Crystal  Symmetry  System  Theory  Remark  Result  experiment
Ge<sub>3</sub>Pb<sub>5</sub>  R3m, #160  -  DFT (PBEsol)  -  formation energy 0.33 eV per atom  -
NaPtPO<sub>4</sub>  I4/mcm, #140  -  r2SCAN meta-GGA  -  volume 14.5 Å³ per atom  -
La<sub>2</sub>GeTiO<sub>6</sub>  R-3, #148  -  HSE12s  -  computed band gap 2.43 eV  -
V<sub>6</sub>Mo<sub>3</sub>MnCr<sub>2</sub>  Cmmm, #65  uniaxial ε_[010] = +2.4%, ε<sub>⊥</sub> = 0  PET-OMat-S (machine-learned potential)  without LO-TO splitting  highest zone-center phonon frequency 309 cm⁻¹  -
Mg<sub>4</sub>IrCuGe<sub>2</sub>  P-6m2, #187  -  r2SCAN meta-GGA  -  volume 17.3 Å³ per atom  -
SrPt<sub>2</sub>ZnCd  I-4m2, #119  -  DFT (PBEsol)  -  resistivity times mean free path, ρλ (in the basal plane) 18.28 10⁻¹⁶ Ω m²; resistivity times mean free path, ρλ (along c) 11.40 10⁻¹⁶ Ω m²; Poisson's ratio (Hill average) 0.386; longitudinal speed of sound in a polycrystal 3.427 km/s; transverse speed of sound in a polycrystal 1.475 km/s; elastic Debye temperature 180.6 K  -
RbTlGeCl<sub>5</sub>Br  Imm2, #44  -  r2SCAN meta-GGA  doubtful  hole mass (harmonic mean over directions) 1.341 m_e  -
ZrTaB<sub>4</sub>  Immm, #71  -  DFT (PBEsol)  without LO-TO splitting  highest zone-center phonon frequency 808 cm⁻¹  -
ZnSc<sub>2</sub>GeO<sub>6</sub>  P-3m1, #164  -  rVV10  -  elastic constant C44 30.73 GPa; Poisson's ratio (Hill average) 0.401  -
TiRh<sub>2</sub>Al<sub>3</sub>  P4/mmm, #123  (001) biaxial strain, ε<sub>∥</sub> = +1.5%, ε<sub>⊥</sub> = 0  r²SCAN+rVV10  -  density of states within about 0.2 eV of the Fermi level 0.384 states/eV per atom; energy relative to the unstrained cell 7.558 meV/atom; mean in-plane stress, positive in tension 5.601 GPa  -
Na<sub>2</sub>Fe<sub>2</sub>OS<sub>2</sub>  I4/mmm, #139  -  r2SCAN meta-GGA  -  largest spin moment on one atom 3.424 μB  -
SiO<sub>2</sub>  C222<sub>1</sub>, #20  -  r2SCAN meta-GGA  -  computed smallest direct gap 6.334 eV  SiO2 (P42/mnm): optical gap = 8.75 eV (single crystal, 290 K, optical absorption threshold)
Na<sub>2</sub>YScTe<sub>4</sub>  P2/m, #10  -  HSE06 hybrid DFT  -  formation energy -1.47 eV per atom  -
Au2Ag8InSb  C2/m  at 5 GPa  PET-MAD-S 1.6 (machine-learned potential)  -  volume 17.6 Å³ per atom  -
Mg<sub>5</sub>HgO<sub>6</sub>  P2/m, #10  -  DFT (PBEsol)  -  computed band gap 1.46 eV  -
Ta<sub>3</sub>Cr  P4/mmm, #123  under biaxial strain of -1% in the (100) plane  HSE06 hybrid DFT  -  lowest optical phonon at the zone centre (negative if imaginary) 83.40 cm⁻¹  -
Sc<sub>2</sub>In<sub>2</sub>C  R-3m, #166  -  DFT-LDA  -  density of states within about 0.2 eV of the Fermi level 0.583 states/eV per atom  -
double perovskite Ba2ScNbO6  Fm-3m  -  DFT (PBEsol)  -  formation energy -3.23 eV per atom  -
CoPt<sub>4</sub>Ni  P4/mmm, #123  +0.75% [100] uniaxial strain  DFT (PBEsol)  -  volume 13.7 Å³ per atom  -
RbNaAuAs  Ama2, #40  -  DFT (PBEsol)  -  volume 27.8 Å³ per atom  -
Sn<sub>3</sub>PO<sub>4</sub>F<sub>3</sub>  R3, #146  -  r2SCAN meta-GGA  -  lowest optical phonon at the zone centre (negative if imaginary) 61.22 cm⁻¹; mean electronic relative permittivity 3.373; long-wavelength refractive index (mean over directions) 1.837; birefringence (extraordinary less ordinary index) -0.004  size of the birefringence = 0.027 (at 546 nm, polarizing microscope with Berek compensator)
Sc<sub>2</sub>MgSi<sub>2</sub>  P4/mbm, #127  -  DFT (PBEsol)  -  volume 18.2 Å³ per atom  -
Zr<sub>3</sub>N<sub>2</sub>S  P6<sub>3</sub>/mmc, #194  -  HSE06 hybrid DFT  -  density of states within about 0.4 eV of the Fermi level 0.229 states/eV per atom  -
Ge<sub>2</sub>N<sub>2</sub>O  Cmc2<sub>1</sub>, #36  (001) biaxial strain, ε<sub>∥</sub> = +1.6%, ε<sub>⊥</sub> = 0  DFT (PBEsol)  -  static dielectric constant 7.7  -